First-principles data

Compound & Symmetry & System & Functional & Remark & Top optical phonon [cm⁻¹] & lab value \\
\hline
PdCu$_2$In & P4/mmm & - & PBEsol & without LO-TO splitting & 214 & - \\
ScAl$_2$N$_3$ & I$\bar{4}$m2 & at 5 GPa & PET-OMAD-S (machine-learned potential) & without LO-TO splitting & 758 & - \\
V$_2$Mn$_3$Si & R$\bar{3}$m & - & PBEsol & without LO-TO splitting & 584 & - \\
InAlPAs & Pmm2 & - & PBEsol & without LO-TO splitting & 399 & - \\
Al4Sn & I4/m & - & LDA & without LO-TO splitting & 262 & - \\
α-gallium nitride & - & +3% biaxial strain in the (10-10) plane & PBEsol & without LO-TO splitting & 632 & unstrained GaN (P63mc): highest zone-centre phonon = 692 cm⁻¹ (300 K, inelastic x-ray scattering) \\
SnCdSeTe & P6$_3$mc & - & r2SCAN+rVV10 & without LO-TO splitting & 196 & - \\
CdHgZn$_2$Te$_4$ & Cm & - & PET-OMat-S (machine-learned potential) & without LO-TO splitting & 166 & - \\